First-principles data

stannite copper manganese tin sulfide [I-42m], +1.5% biaxial strain in the (100) plane by GGA-PBE → magnetization M 0.61 Bohr magnetons per atom; vs observed: unstrained Cu2MnSnS4 (I-42m): saturation moment per atom = 0.5875 μB (in a saturating field, 1.4 K, vibrating-sample magnetometry)
VFe2Hf [Fm-3m] by GGA-PBEsol → cell volume per atom 13.1 Å³/atom
GdIr2B2 [Fddd] by PBE+U → cell parameter a 5.938 Å, lattice parameter b 9.343 Å, c lattice constant 10.76 Å; vs observed: a = 5.83, b = 9.275, c = 10.772 Å (diffraction, on the paper's own axes)
PtCoSi2 [Pmc21] by LDA (VWN) → average DOS within approximately ±0.2 eV of the Fermi level 0.244 states/eV per atom
MgZn3O4 [P3m1], +2.4% biaxial strain in the (0001) plane by GGA-PBE (remark: without LO-TO splitting) → ω_max(Γ) 549 cm-1
InGaP2 [P3m1] by r2SCAN+rVV10 → formation energy from the elements -0.39 eV/atom
HfTaMoC3 [P-3m1], at 15 GPa by GGA-PBEsol → average DOS within approximately ±0.4 eV of the Fermi level 0.331 states/eV per atom
Ca5Ga2As6 [Pbam] by PBE0 → computed band-gap energy 1.47 eV
Al5P3As2 [R3m] by GGA-PBEsol → formation energy from the elements -0.51 eV/atom
Cu2CdPbTe4 [I-42m] by PET-OMat-S (machine-learned potential) → cell volume per atom 31.9 Å³/atom
Sr2TiPbO6 [Amm2] by GGA-PBE → cell parameter a 8.076 Å, lattice parameter b 5.918 Å, c lattice constant 6.063 Å, calculated density 6.032 g/cm3, average nearest-neighbor distance 2.068 Å
NaLiTaNbO6 [R3] by r²SCAN → computed band-gap energy 4.62 eV
InGaSe2, 2D sheet, +1.5% biaxial strain in its plane by GGA-PBE (remark: doubtful) → ionization potential (IP) 5.89 eV
MnCo7 [P4/mmm], +1.2% biaxial strain in the (001) plane by MEAM (force field) → E(ε) − E(0) 2.377 meV/atom, average in-plane stress (tensile positive) 2.808 GPa
Y6ZnGaC2 [Fm-3m] by GGA-PBEsol (remark: doubtful: differences from other cells or methods may come from unequal k-meshes, smearings or other settings) → bulk modulus B 79 GPa
RbCoRhF6 [Imma] by r²SCAN → computed gap between occupied and unoccupied bands at the sampled k-points (may overestimate the band gap, reported as 0 below 0.1 eV) 0.71 eV
HgZnTe2 [P3m1] by HSE03 (remark: doubtful: differences from other cells or methods may come from unequal k-meshes, smearings or other settings) → computed band-gap energy 0.67 eV
Zr3Sn [Fm-3m] by r²SCAN (remark: without LO-TO splitting) → ω_max(Γ) 180 cm-1
MgZnSSe [P3m1], on the lattice of CdZnSSe by GGA-PBEsol → electron effective mass m* 0.16 m_e
Co3Ni4Cu [P4mm], +1% uniaxial strain along [100] by GGA-PBE → c lattice constant 14.12 Å, calculated density 8.916 g/cm3, average nearest-neighbor distance 2.469 Å, minimum distance from Co to its nearest neighbors 2.432 Å, largest Co–ligand distance in the first coordination shell 2.569 Å, ⟨ε⊥⟩ -0.287 %
NaLaRu2O6 [P4/mmm] by MACE-MPA-0 (machine-learned potential) (remark: without LO-TO splitting) → ω_max(Γ) 722 cm-1
FePdNi2 [P4/mmm] by revTPSS → average DOS within approximately ±0.2 eV of the Fermi level 0.718 states/eV per atom, near-EF spin polarization -58.26 %, highest spin magnetic moment among all atomic sites 3.044 μB
Nb2TiVSe8 [C2/m] by GGA-PBEsol → average DOS within approximately ±0.4 eV of the Fermi level 0.602 states/eV per atom, near-EF spin polarization 25.89 %, highest spin magnetic moment among all atomic sites 1.342 μB
CdSnO2 [P4mm] by PBE+D3(BJ) → computed band-gap energy 0.52 eV